Simulation summary

crystal  space group  case  observed  functional  remark  result
tetragonal HfCoLa$_{2}$O$_{6}$  P4/mmm, No. 123  -  -  DFT-PBEsol  -  lattice constant a 3.975 Å; length of lattice vector c 7.837 Å; crystal density 8.196 g/cm^3; average nearest-neighbor distance ⟨d$_{NN}$⟩ 2.080 Å
orthorhombic ordered Cd$_{0.5}$Zn$_{0.5}$O  Pmc2$_{1}$, No. 26  under biaxial strain of +2.25% in the (010) plane  -  DFT-PBEsol  -  lattice constant a 3.456 Å; unit-cell edge length b 5.816 Å; length of lattice vector c 5.615 Å; crystal density 6.173 g/cm^3; average nearest-neighbor distance ⟨d$_{NN}$⟩ 2.038 Å; shortest Cd–neighbor distance in the first coordination shell 2.193 Å
orthorhombic Pt$_{2}$Fe$_{5}$Ru  Cmmm, No. 65  +2.25% [100]/[010] shear strain  -  WC  -  net spin moment 1.61 μB/atom
KScZr2O6  I-42m  -  -  DFT-PBEsol  -  crystal density 4.748 g/cm^3; average nearest-neighbor distance ⟨d$_{NN}$⟩ 2.155 Å; lattice constant a 5.538 Å; length of lattice vector c 8.267 Å; ⟨d⟩ from the Zr site to its 6 NNs 2.087 Å
monoclinic Co$_{2}$MoAs$_{12}$  C2/c, No. 15  -  -  DFT-PBE  -  enthalpy of formation -0.13 eV/atom
Mn3FeGe4  R3  at 2 GPa  -  DFT-PBE  -  lattice constant a 6.683 Å; length of lattice vector c 8.150 Å; crystal density 8.077 g/cm^3; average nearest-neighbor distance ⟨d$_{NN}$⟩ 2.400 Å; shortest Mn–neighbor distance in the first coordination shell 2.411 Å; longest Mn–X distance (X = first-shell neighbor) 2.911 Å
HfZrN  Cmmm  -  -  MACE-MPA-0 (machine-learned potential)  -  minimum optical phonon frequency ω$_{min}$ at the Γ point (imaginary modes negative) 27.53 cm^-1
Li3N  P6/mmm  -0.5% biaxial strain in the (0001) plane  unstrained Li3N (P6/mmm): volume 11.36 Å³/atom (diffraction)  DFT (r2SCAN)  -  cell volume per atom 10.8 Å³ per atom
ZrPN3  No. 38  -  -  DFT (r2SCAN)  -  calculated E$_{gap}$ 0.97 eV
orthorhombic ordered Si$_{0.5}$Ge$_{0.5}$  Pmma, No. 51  -  Si0.5Ge0.5 (diamond-type random alloy, Fd-3m): highest zone-centre phonon 490 cm⁻¹ (film, 300 K, Raman scattering)  PET-OMAD-S (machine-learned potential)  without LO-TO splitting  highest optical phonon frequency at Γ 477 cm^-1
trigonal MoSSe  P-3m1, No. 164  -  -  PBE+D3(BJ)  -  cell volume per atom 18.5 Å³ per atom
monoclinic AlGa$_{5}$N$_{6}$  Cm, No. 8  external pressure of 7.5 GPa  -  BLYP+D3(BJ)  -  calculated direct band gap 2.516 eV